Calculated properties

Crystal & Symmetry & Case & Functional & Remark & Result & experimental value \\
\hline
2H-tungsten diselenide & - & at 1 GPa & r2SCAN+D3(BJ) & - & volumetric strain -2.106 % & - \\
ScTiP$_{2}$ & R$\bar{3}$m & at 5 GPa & PBEsol & - & lowest zone-centre optic mode frequency (negative when imaginary) 223.2 cm⁻¹ & - \\
Hg$_{3}$Zn$_{3}$Se$_{4}$Te$_{2}$ & Cm & at 1 GPa & Stillinger-Weber (force field) & without LO-TO splitting & maximum zone-center phonon frequency (no LO-TO splitting) 305 cm⁻¹ & - \\
CuPS$_{3}$ & P4$_{2}$/mnm & +3.6% uniaxial strain along [001] & r2SCAN & - & average lateral strain -1.883 % & - \\
Pt$_{3}$S$_{4}$Se$_{2}$ & C2/m & - & r2SCAN+D3(BJ) & - & ρ 8.219 g/cm^3; mean nearest-neighbour distance 2.416 Å; a 6.242 Å; b-axis lattice constant 10.82 Å; lattice parameter c 5.216 Å; lattice angle β of the conventional cell 90.50 degrees & - \\
SbTeBr & P2$_{1}$/m & - & DD-RSH-CAM & - & theoretical VBM–CBM gap 1.21 eV & - \\
Cs2SrMgBi2 & P-4m2 & - & PBEsol & - & lowest zone-centre optic mode frequency (negative when imaginary) 39.44 cm⁻¹ & - \\
KAgO$_{2}$ & C2/m & - & PBEsol+D3 & doubtful: it relaxed to a cell whose proportions differ from the given one's by over 8% & effective mass of electrons 0.88 m_0 & - \\
PdPtIn$_{2}$ & Fm$\bar{3}$m & - & AM05 & - & electronic DOS in a window of about ±0.2 eV centered on the Fermi energy 0.357 states/eV per atom; mean Fermi velocity ⟨v$_{F}$⟩ 10.08 10⁵ m/s & - \\
Sn$_{7}$C & Pmm2 & - & HSE06 & - & electronic DOS in a window of about ±0.2 eV centered on the Fermi energy 0.089 states/eV per atom & - \\
ordered BaSn$_{0.25}$Ge$_{0.75}$O$_{3}$ & P1 & - & PBEsol & - & effective mass of electrons 0.52 m_0 & - \\
SrMgAu$_{2}$Si$_{2}$ & P$\bar{3}$m1 & - & HSE06 & - & electronic DOS in a window of about ±0.2 eV centered on the Fermi energy 0.302 states/eV per atom; Hill-averaged shear modulus G$_{H}$ 43.08 GPa; polycrystalline Young's modulus (Hill) 109.3 GPa; second-order elastic constant C$_{11}$ 182.2 GPa; second-order elastic constant C$_{12}$ 64.91 GPa; second-order elastic constant C$_{13}$ 41.99 GPa & - \\
Co3RhAs4 & Pm & - & PBEsol & - & theoretical VBM–CBM gap 0.00 eV & - \\
osmium dioxide & P4$_{2}$/mnm & - & SevenNet-0 (machine-learned potential) & - & average volume per atom 11.0 Å^3/atom & volume = 10.75 Å³/atom (diffraction) \\
TaAuAl & I4mm & - & HSE06 & - & theoretical VBM–CBM gap 0.00 eV & - \\
1T-chromium ditelluride & - & - & rVV10 & - & lowest zone-centre optic mode frequency (negative when imaginary) 98.67 cm⁻¹ & - \\